CuFr2F8 (space group I4/mmm) by DFT (r2SCAN) → volume per atom 18 Å^3/atom
U2CeTl2Se6 (space group C2/m) by r²SCAN+rVV10 → volume per atom 33 Å^3/atom
tumchaite (Na2ZrSi4O11·2H2O) by DFT (r2SCAN) → volume per atom 12 Å^3/atom
VO5As (space group Pna21) by DFT (r2SCAN) → volume per atom 14 Å^3/atom; vs experimental value: VO5As (P21/c): volume = 11.92 Å³/atom (298 K, diffraction)
Sn2Ag2Mg2La (space group R-3m) by DFT (r2SCAN) → volume per atom 23 Å^3/atom
Nb12PtZn3 (space group Pmmm) by DFT (r2SCAN) → volume per atom 17 Å^3/atom
Pt2La4I3 (space group P-3m1) by r²SCAN+rVV10 → volume per atom 34 Å^3/atom
Bi3In5 (space group Cmmm) by r²SCAN+rVV10 → volume per atom 28 Å^3/atom
ZnHf2N (space group Cmcm) by DFT (r2SCAN) → volume per atom 15 Å^3/atom
cubic MnK2F6 by r²SCAN+U → volume per atom 15 Å^3/atom
Nb2V4Zn3C3 (space group C2/c) by DFT (r2SCAN) → volume per atom 12 Å^3/atom
Mn4FeO8 (space group C2/m) by r²SCAN+U → volume per atom 12 Å^3/atom